According to r²SCAN+rVV10, Cd2Mn5Fe2S10 [C2, No. 5] has a mean atomic volume of 21.8 A^3/atom.
At the HSE level, ilmenite cadmium titanate [R-3, No. 148] shows a mean atomic volume of 11.8 A^3/atom. In the lab, CdTiO3 (R-3) shows a volume of 11.85 Å³/atom (diffraction).
At the GGA-PBE level, CuTa2WS6 [Cc, No. 9] shows a mean atomic volume of 18.6 A^3/atom.
According to r²SCAN+U, ordered Na0.5Li0.5FeO2 [Imma, No. 74] has a mean atomic volume of 9.9 A^3/atom.
At the GGA-PBE level, cubic lead titanate [Pm-3m, No. 221] shows a mean atomic volume of 12.5 A^3/atom. As measured, PbTiO3 (P4mm) has a volume of 12.67 Å³/atom (158 K, diffraction).
According to r²SCAN+rVV10, K2ZnAc2S5 [P3m1, No. 156] has a mean atomic volume of 28.5 A^3/atom.
At the r²SCAN level, RaF2 (radium fluoride) [P4/nmm, No. 129] shows a mean atomic volume of 19.8 A^3/atom. Experimentally, RaF2 (Fm-3m) has a volume of 21.52 Å³/atom (diffraction).
According to r²SCAN, Gd2Pd5Pt [P4/mmm] has a mean atomic volume of 17.4 A^3/atom.
According to r²SCAN+U, Cs3NiO2(O2)2 [P-1, No. 2] has a mean atomic volume of 22.7 A^3/atom.
According to r²SCAN, TlInBr2 [Pmma, No. 51] has a mean atomic volume of 33.5 A^3/atom.
At the r²SCAN level, CeCuGa [Pnma, No. 62] shows a mean atomic volume of 20.0 A^3/atom.
At the r²SCAN level, Li4HgAs2 [C2/m, No. 12] shows a mean atomic volume of 17.3 A^3/atom.
At the HSE06+D3 level, YBr3 (yttrium bromide) [R-3, No. 148] shows a mean atomic volume of 33.0 A^3/atom.
According to r²SCAN+rVV10, LiMg5NiCrO8 [Immm] has a mean atomic volume of 9.0 A^3/atom.
According to HSEsol, MgAgAs [F-43m] has a mean atomic volume of 19.6 A^3/atom. When MgAgAs (F-43m) is measured, the volume is 20.25 Å³/atom (diffraction).
According to rev-vdW-DF2, paraelectric antimony sulfoiodide has a mean atomic volume of 29.9 A^3/atom. As measured, SbSI (Pnma) has a volume of 29.49 Å³/atom (diffraction).